DFT results

rhombohedral GaInAl3N5 (R3m, #160) by GGA-PBE (remark: doubtful: it includes the strain energy of another functional's geometry) -> formation energy -0.6 eV/atom
2H-silicon carbide by r²SCAN -> formation energy -0.4 eV/atom [experiment: SiC (F-43m): formation enthalpy = -73.1 kJ/mol (give or take 0.033, at 298 K)]
Si2CGe (P-6m2) by r²SCAN (remark: doubtful: it includes the strain energy of another functional's geometry) -> formation energy 1.2 eV/atom
ZnIn2Se4 (Fd-3m) by GGA-PBE -> formation energy -0.5 eV/atom
rhombohedral MoVN2 (R-3m, #166) by optB88-vdW (remark: doubtful: it includes the strain energy of another functional's geometry) -> formation energy -0.9 eV/atom
trigonal ordered CdS0.5Se0.5 (P3m1, #156) by LDA -> formation energy -0.6 eV/atom
SnSi3C2Ge2 (Cmm2) by rev-vdW-DF2 (remark: doubtful: it includes the strain energy of another functional's geometry) -> formation energy 0.4 eV/atom
rhombohedral SnPbPAs (R3m, #160) by PET-MAD-S 1.6+D3(BJ) (machine-learned potential) -> formation energy 0.0 eV/atom
Ga2AsSb (P3m1) by GGA-PBEsol -> formation energy -0.2 eV/atom
tetragonal NiCoIrSi6 (I4mm, #107) by PW91 (remark: doubtful: it includes the strain energy of another functional's geometry) -> formation energy -0.4 eV/atom
trigonal K3Sb2Cl9 (P321, #150) by r²SCAN (remark: doubtful: it includes the strain energy of another functional's geometry) -> formation energy -1.5 eV/atom
trigonal ordered Sn0.5Ge0.5 (P3m1, #156) by PET-OMAD-S (machine-learned potential) -> formation energy 0.1 eV/atom
tetragonal ordered Mg0.2Cd0.8S (I-4m2, #119) by GGA-PBEsol -> formation energy -0.8 eV/atom
CaAl2Si2-type Mg2BaAs2 by GGA-PBE -> formation energy -1.0 eV/atom
orthorhombic Ti2PbCaO6 (Imm2, #44) by SevenNet-0 (machine-learned potential) -> formation energy -2.7 eV/atom
rhombohedral AgLiCl2 (R-3m, #166) by SevenNet-0 (machine-learned potential) -> formation energy -1.1 eV/atom